First-principles data

Calculations on MgPbBi2 intermetallic in P4/mmm ((001) biaxial strain, ε_∥ = +2.4%, ε_⊥ = 0) with PBEsol (remark: doubtful) yield an elastic strain energy of 9.271 meV per atom.
Calculations on SnSiO4 in Cmmm (-0.5% axial strain in the [001] direction) with rigid-ion Morse (force field) yield a mean atomic volume of 10.1 Å^3/atom.
With PBE, we obtain for CuIn4 in I4/mmm a mean atomic volume of 23.6 Å^3/atom.
When SiO2 (amorphous) is measured, the electron mass is 0.5 m_e (film, tunnelling effective mass, thermally grown thin oxide, Fowler-Nordheim tunnelling). With LAK, we obtain for quartz (SiO2) in P3221 ((0001) biaxial strain, ε_∥ = +1%, ε_⊥ = 0) a conduction-band effective mass of 0.49 m0.
Calculations on In2PAs in P3m1 ((0001) plane strained biaxially by +1%) with TPSS (remark: doubtful: the gap is so narrow that the bands may be crossed or inverted) yield a theoretical band gap of 0.10 eV.
In experiments on AlN (F-43m), the smallest direct gap is 5.93 eV (film, spectroscopic ellipsometry). Calculations on layered hexagonal AlN in P63/mmc (P63/mmc symmetry prior to optimization) with r2SCAN yield a theoretical smallest valence-to-conduction band gap at the same k-point of 4.019 eV.
Calculations on TiSSe in P63mc with LDA (remark: doubtful) yield a near-Fermi-level density of states (DOS, window half-width ≈ 0.2 eV) of 0.286 states/eV per atom.
As measured, MgAg2Cd (Fm-3m) has a = 6.639 Å (diffraction). Calculations on MgAg2Cd in Fm-3m with PBE yield a unit-cell edge length a of 6.717 angstrom, a ρ_calc of 7.725 g/cm³ and an average distance from each atom to its closest neighbor of 2.909 angstrom.
With PBE+U, we obtain for Bi2FeAlO6 in P4/mmm (at 12 GPa) (remark: doubtful) a net spin moment of 0.49 μ_B/atom.
Calculations on LaAlRu intermetallic in Imma ((001) plane strained biaxially by +2.25%) with PBE yield a mean atomic volume of 20.7 Å^3/atom.
Calculations on barium strontium niobium oxide (Ba2SrNb3O9) in P-3m1 with PBE yield a formation enthalpy of -2.85 eV per atom.
Measurements on unstrained GaP (zincblende, F-43m) find a static permittivity of 11.1 (300 K). With PBE, we obtain for wurtzite GaP ((0001) plane strained biaxially by +1.5%) (remark: doubtful) a static ε_r of 12.9.
Calculations on Sn3CO8 in P3m1 with PBE (remark: doubtful: the gap is so narrow that the bands may be crossed or inverted) yield a theoretical band gap of 0.14 eV.
Calculations on tungsten molybdenum oxide (WMoO6) in P21 ((001) plane strained biaxially by +1%) with PBE0@PBE yield a theoretical smallest valence-to-conduction band gap at the same k-point of 3.479 eV.
In experiments on unstrained NaTaO3 (perovskite, Pnma), the band gap is 4.0 eV (powder, solid-state synthesis at 850 °C). With PBE, we obtain for orthorhombic NaTaO3 in Pnma (+1% axial strain in the [001] direction) a theoretical smallest valence-to-conduction band gap at the same k-point of 2.582 eV.
With MACE-MPA-0 (machine-learned potential), we obtain for LuGaAl2O6 in Cm a mean atomic volume of 11.2 Å^3/atom.
With PBE, we obtain for hafnium cobalt palladium germanide (Hf3CoPd2Ge3) in Amm2 a unit-cell edge length a of 3.863 angstrom, a lattice parameter b of 11.78 angstrom, a lattice parameter c of 6.539 angstrom, a ρ_calc of 11.44 g/cm³, an average distance from each atom to its closest neighbor of 2.565 angstrom and a shortest Co–X distance (X in the first shell) of 2.434 angstrom.
With bond-order (force field), we obtain for cadmium zinc telluride (Cd2ZnTe3) in Imm2 ((010) plane strained biaxially by -2%) a mean atomic volume of 30.9 Å^3/atom.
Experimentally, ZnS (P63mc) has a = 3.824, c = 31.2 Å (wurtzite 10H). Experimentally, ZnS (wurtzite, P63mc) has a density of 4.1 g/cm³ (300 K). With PBEsol, we obtain for 10H-ZnS in P63mc a unit-cell edge length a of 3.789 angstrom, a lattice parameter c of 30.96 angstrom, a ρ_calc of 4.204 g/cm³, an average distance from each atom to its closest neighbor of 2.320 angstrom, a shortest Zn–X distance (X in the first shell) of 2.320 angstrom and a maximum distance from Zn to its first-shell neighbors of 2.325 angstrom.
With PW91, we obtain for a freestanding sheet of WVSe2Te2 a theoretical band gap of 0.00 eV.
With PET-OMat-S (machine-learned potential), we obtain for tantalum titanium tungsten carbide (TaTiWC3) in I4mm (remark: without LO-TO splitting) a highest-frequency Γ mode without LO–TO splitting of 690 1/cm.
Calculations on BiSbSe3 in R3m with MACE-MPA-0+D3(BJ) (machine-learned potential) yield a G_VRH of 16.28 GPa, an E_Hill of 42.41 GPa, a single-crystal elastic constant C11 of 70.57 GPa, a single-crystal elastic constant C12 of 27.45 GPa, a single-crystal elastic constant C13 of 25.46 GPa and a single-crystal elastic constant C33 of 38.98 GPa.
Calculations on Ni4GeSi3 in Pm (-1% axial strain in the [010] direction) with PBEsol yield a unit-cell edge length a of 5.160 angstrom, a lattice parameter b of 3.360 angstrom, a lattice parameter c of 5.590 angstrom, a ρ_calc of 6.712 g/cm³, an average distance from each atom to its closest neighbor of 2.277 angstrom and a shortest Ge–X distance (X in the first shell) of 2.322 angstrom.
Calculations on TiMo3S5Te3 in P3m1 with rev-vdW-DF2 yield a net spin moment of 0.03 μ_B/atom.
With PBE, we obtain for half-Heusler ScPdSb a G_VRH of 45.79 GPa, an E_Hill of 119.1 GPa, a single-crystal elastic constant C11 of 145.5 GPa, a single-crystal elastic constant C12 of 76.32 GPa and a single-crystal elastic constant C44 of 55.28 GPa.
Calculations on GaBN2 in P3m1 with PBEsol yield a unit-cell edge length a of 2.873 angstrom, a lattice parameter c of 4.784 angstrom, a ρ_calc of 5.269 g/cm³ and an average distance from each atom to its closest neighbor of 1.651 angstrom.
Calculations on bcc Fe in Im-3m (-2.4% axial strain in the [001] direction) with EAM (force field) yield an elastic strain energy of 2.665 meV per atom and an applied uniaxial stress (σ > 0 for tension) of -2.899 GPa.
Calculations on ZnCdSeTe in Pmm2 (-2% axial strain in the [010] direction) with PBEsol yield a maximum distance from Se to its first-shell neighbors of 2.631 angstrom and an avg. transverse strain ε_T of 0.633 %.
Calculations on cadmium zinc sulfide (Cd3ZnS4) in P-43m (sheared by +1.5% between the [001] and [110] axes) with PBEsol yield an average distance from each atom to its closest neighbor of 2.405 angstrom, a shortest S–X distance (X in the first shell) of 2.336 angstrom and a maximum distance from S to its first-shell neighbors of 2.519 angstrom.
Calculations on Ta5NbC3 in Cm (-1% biaxial strain in the (100) plane) with PBEsol yield a theoretical band gap of 0.00 eV.
Calculations on strontium manganese boride (SrMn6B4) in P-3m1 with PBE yield a mean atomic volume of 13.3 Å^3/atom.
With PBE, we obtain for palladium silicide (Pd2Si) in P63/mmc (P = 3 GPa) a near-Fermi-level density of states (DOS, window half-width ≈ 0.2 eV) of 0.459 states/eV per atom.